DFT results

trigonal GaAuS₂ [P3m1, #156] by PET-MAD-S 1.6 (machine-learned potential) (remark: without LO-TO splitting) → highest optical phonon frequency at Γ 406 cm-1
hexagonal silicon carbide (SiC) [P-6m2, #187] by optB88-vdW → DOS near E_F (about ±0.2 eV) 0.281 states/eV per atom, Fermi velocity averaged over the Fermi surface 10.84 10⁵ m/s
SiSnO4 [P-4m2] by DFT (PBEsol) (remark: without LO-TO splitting) → highest optical phonon frequency at Γ 782 cm-1
orthorhombic zinc metasilicate (ZnSiO₃) [Imm2, #44], initial space group Imm2 by DFT (PBEsol) (remark: without LO-TO splitting) → highest optical phonon frequency at Γ 877 cm-1
alpha-tungsten monoboride [I4₁/amd, #141] by DFT (PBEsol) → volume 10.3 Å^3/atom [experimental value: volume = 10.27 Å³/atom (diffraction)]
GaInSSe, sheet, biaxial strain ε_∥ = +3% by PET-OMat-S+D3(BJ) (machine-learned potential) (remark: without LO-TO splitting) → highest optical phonon frequency at Γ 277 cm-1
rhombohedral gallium phosphide (GaP) [R-3m, #166], (11-20) in-plane biaxial strain of +0.5% by DFT (PBEsol) (remark: doubtful) → average high-frequency dielectric constant 12.73, direction-averaged n(0) 3.568 [experimental value: unstrained GaP (F-43m): electronic permittivity = 9.08; unstrained GaP (zinc blende, F-43m): refractive index = 3.452 (at 545 nm)]
orthorhombic Cr₄ZrMg₅O₁₅ [Pmm2, #25] by PBE+U → net magnetization 0.00 μ_B/atom